In the lab, unstrained ZnO (P63mc) shows a volume of 11.90 Å³/atom (298 K, diffraction).
Task: estimate the PET-MAD-S 1.6 (machine-learned potential) result for ZnO (+1.2% biaxial strain in the (0001) plane).
Answer: mean atomic volume 11.9 Å³ per atom

Task: estimate the GFN1-xTB (tight binding) result for CuAu-I Ga0.5Al0.5As (-1.2% uniaxial strain along [001]).
Answer: mean atomic volume 22.7 Å³ per atom

Experimentally, unstrained Al2Au (Fm-3m) has a volume of 18.00 Å³/atom (diffraction).
Q: What does PBEsol give for fluorite-type Al2Au (-1% biaxial strain in the (001) plane)?
A: The mean atomic volume is 17.9 Å³ per atom.

Experimentally, LuHg (Pm-3m) has a volume of 23.46 Å³/atom (diffraction).
Q: What does LDA give for CsCl-type LuHg (Pm-3m)?
A: The mean atomic volume is 22.4 Å³ per atom.

Task: estimate the PBEsol result for cubic Rb2Te (-1% uniaxial strain along [001]).
Answer: mean atomic volume 49.7 Å³ per atom

Q: What does PET-OMat-S (machine-learned potential) give for Cd2STe (P-4m2) (+0.75% biaxial strain in the (001) plane)?
A: The mean atomic volume is 31.1 Å³ per atom.

Experiment gives unstrained Rb2S (Fm-3m) a volume of 37.31 Å³/atom (diffraction).
Task: estimate the PBE+D3(BJ) result for cubic Rb2S (-0.8% biaxial strain in the (001) plane).
Answer: mean atomic volume 37.8 Å³ per atom

Experiment gives unstrained Ga3Ta (I4/mmm) a volume of 16.05 Å³/atom (diffraction).
Q: What does PET-MAD-S 1.6 (machine-learned potential) give for Ga3Ta (I4/mmm, No. 139) (+2.4% biaxial strain in the (001) plane)?
A: The mean atomic volume is 16.0 Å³ per atom.

Experiment gives YPS4 (I41/acd) a volume of 22.47 Å³/atom (diffraction).
Q: What does PET-MAD-S 1.6 (machine-learned potential) give for YPS4 (I-4, No. 82)?
A: The mean atomic volume is 24.3 Å³ per atom.

In experiments on MgTe (P63mc), the volume is 33.00 Å³/atom (diffraction).
Q: What does PET-OMAD-S (machine-learned potential) give for MgTe (Cmc21, No. 36)?
A: The mean atomic volume is 33.3 Å³ per atom.

Task: estimate the PET-MAD-S 1.6 (machine-learned potential) result for rocksalt HfC (Fm-3m, No. 225) (at 16 GPa).
Answer: mean atomic volume 11.7 Å³ per atom

Experiment gives Sn (I41/amd) a volume of 27.06 Å³/atom (298 K, diffraction).
Task: estimate the r²SCAN result for β-Sn.
Answer: mean atomic volume 27.6 Å³ per atom

Task: estimate the PBE result for ordered AlSb0.25P0.75 (P-43m, No. 215).
Answer: mean atomic volume 22.9 Å³ per atom

Q: What does PBEsol give for In2BP2As (I-4m2, No. 119)?
A: The mean atomic volume is 20.8 Å³ per atom.

When RbCl (Fm-3m) is measured, the volume is 35.60 Å³/atom (diffraction).
Q: What does LDA give for B1 RbCl?
A: The mean atomic volume is 32.4 Å³ per atom.

In the lab, BaGe2 (I41/amd) shows a volume of 27.76 Å³/atom (diffraction).
Task: estimate the PET-OMAD-S (machine-learned potential) result for BaGe2 (P-3m1, No. 164).
Answer: mean atomic volume 26.9 Å³ per atom

Q: What does r²SCAN give for PbPdHf (F-43m, No. 216)?
A: The mean atomic volume is 21.9 Å³ per atom.

Task: estimate the r²SCAN result for ZnCaO2 (I41/amd, No. 141).
Answer: mean atomic volume 11.9 Å³ per atom

Measurements on Ir (Fm-3m) find a volume of 14.15 Å³/atom (diffraction).
Task: estimate the SevenNet-l3i5 (machine-learned potential) result for Ir.
Answer: mean atomic volume 14.6 Å³ per atom

Experimentally, Ag3Sb (Pmm2) has a volume of 18.93 Å³/atom (diffraction).
Task: estimate the r²SCAN result for Ag3Sb (P-3m1, No. 164).
Answer: mean atomic volume 19.9 Å³ per atom

Task: estimate the PBEsol result for Al2CuNi (R3m, No. 160).
Answer: mean atomic volume 13.1 Å³ per atom

When VH2 (Fm-3m) is measured, the volume is 6.49 Å³/atom (diffraction).
Task: estimate the PBE result for γ-VH2.
Answer: mean atomic volume 6.2 Å³ per atom

Experimentally, HgTe (F-43m) at ambient pressure has a volume of 34.01 Å³/atom (diffraction).
Q: What does PBEsol+D3(BJ) give for HgTe (F-43m, No. 216) (at 8 GPa)?
A: The mean atomic volume is 29.4 Å³ per atom.

Q: What does PBEsol give for SnGe (F-43m) (-1.5% biaxial strain in the (001) plane)?
A: The mean atomic volume is 28.0 Å³ per atom.